[PBE+U] Ag4Gd3Ge (I4/mcm, tetragonal): average volume per atom = 23.8 Å³/atom
[MACE-MPA-0+D3(BJ) (machine-learned potential)] Bi2Sb2S3Te3 (Cm, monoclinic), -1% isotropic strain within the (010) plane: average volume per atom = 28.5 Å³/atom
[PBEsol] Al4In2NSb5 (P3m1, trigonal), under 3 GPa pressure: (V − V0)/V0 = -5.132 %
[GFN1-xTB (tight binding)] AlB3N4 (Pmm2, orthorhombic) (remark: doubtful: it relaxed to a cell whose proportions differ from the given one's by over 8%): average volume per atom = 11.5 Å³/atom
[GFN1-xTB (tight binding)] GaAl2P2As (P3m1, trigonal), +3% isotropic strain within the (10-10) plane: average volume per atom = 22.8 Å³/atom
[PET-OMat-S (machine-learned potential)] AlMo4Se8 (R3m, rhombohedral) (remark: doubtful): lowest Γ-point phonon frequency excluding acoustic modes (imaginary reported as negative) = 86.81 cm⁻¹
[r²SCAN+rVV10] Mn2Fe2PtNi5 (P4mm): ΔHf = -0.14 eV atom⁻¹
[LDA] HfTa2C3 (Immm): d_max from Ta to its first coordination shell = 2.232 Å
[vdW-DF-cx] GaInS2 (P-6m2, hexagonal): lowest Γ-point phonon frequency excluding acoustic modes (imaginary reported as negative) = 19.20 cm⁻¹
[PBEsol] VTiBa2O6 (P4/mmm, tetragonal), uniaxial [001] strain of +2%: DOS within ~0.2 eV of EF = 0.237 states/eV per atom, spin polarization near the Fermi level = 42.87 %, largest single-site spin moment (m_max) = 0.603 Bohr magnetons, strain energy Es = 3.114 meV per atom, uniaxial stress (tension positive) = 4.267 GPa
[Vashishta (force field)] 4H-SiC, +1.5% isotropic strain within the (0001) plane: average volume per atom = 10.5 Å³/atom; vs experiment: unstrained SiC (R3m): volume = 10.36 Å³/atom (diffraction)
[PET-MAD-S 1.6 (machine-learned potential)] cubic perovskite ZrBaO3, under 5 GPa pressure: lowest Γ-point phonon frequency excluding acoustic modes (imaginary reported as negative) = 119.0 cm⁻¹
[LDA] HgCuO2 (P3m1, trigonal): DOS within ~0.2 eV of EF = 0.753 states/eV per atom, avg. Fermi velocity vF = 2.020 10⁵ m/s
[r2SCAN] 4H-Ge, +3.6% [1-100]/[11-20] shear strain (remark: without LO-TO splitting): top zone-centre optical mode = 300 cm⁻¹; vs experiment: Ge (Fd-3m): highest zone-centre phonon = 300 cm⁻¹ (at room temperature, by Raman spectroscopy, on intrinsic Ge)
[LAK] CdCu3S4 (P3m1) (remark: doubtful: it includes the strain energy of another functional's geometry): ΔHf = -0.41 eV atom⁻¹
[r²SCAN+D4] HInO2 (Pmn21): average volume per atom = 10.0 Å³/atom; vs experiment: volume = 9.80 Å³/atom (diffraction)